crystal & symmetry & case & measured & theory & remark & result \\
\hline
SiHBr3 & P6_3 & under 2 GPa pressure & - & DD-r2SCANH+SOC & - & calculated lowest direct bandgap 7.402 eV \\
Hf2Mn & I4/mmm & - & - & HSE & - & atomic volume 18.1 Å3/atom \\
LuMn2Sn2 & I4/mmm & -4.5% biaxial strain in the (100) plane, other dimensions held & - & HSE & not the ground state; doubtful & calculated bandgap energy 0.00 eV \\
SrSnO3 & Imma & +1.2% uniaxial strain along [010] & - & r²SCAN & doubtful & hole effective mass (harmonic mean over directions) 1.673 m_e \\
Cr13Sn3 & Pm-3m & - & - & GGA-PBEsol & doubtful & atomic volume 13.2 Å3/atom \\
lead hexafluorozirconate & Cmme & - & - & GGA-PBEsol & doubtful & hole effective mass (harmonic mean over directions) 0.888 m_e \\
InAl3N2P2 & P3m1 & - & - & r²SCAN & - & near-Fermi-level density of states (DOS, window half-width ≈ 0.2 eV) 0.076 states/eV per atom \\
Cs2NiCl5 & P4/mmm & - & - & r2SCAN+rVV10 & - & E_form -1.66 eV per atom \\
Co8RuIr & P3m1 & - & - & r²SCAN & - & net magnetic moment μ 1.43 μB/atom \\
WC-type zirconium monotelluride & - & - & volume 23.68 Å³/atom (diffraction) & PET-MAD-S 1.6 (machine-learned potential) & - & atomic volume 24.4 Å3/atom \\
WCo2 & C2/m & under 3 GPa pressure & - & rMS-RPBEl & - & near-Fermi-level density of states (DOS, window half-width ≈ 0.2 eV) 1.017 states/eV per atom \\
Y3O4Br & P4/mmm & - & - & WC & - & electron effective mass m* 0.40 m_e \\
SrLa2Se2F4 & I4/mmm & in the SrLa2S2F4 lattice & - & PBEsol+D3 & - & calculated lowest direct bandgap 1.277 eV \\
CsTaI6 & C2/m & - & - & vdW-DF-C09 & - & E_form -1.36 eV per atom \\
Rh3NiAl4 & P4/mmm & - & - & r²SCAN & - & bulk modulus K 204 GPa \\
Ba3Te2O9 & R-3m & - & - & PET-OMat-S (machine-learned potential) & - & frequency of the lowest Γ-point optical mode (negative values denote imaginary frequencies) -159.4 cm-1 \\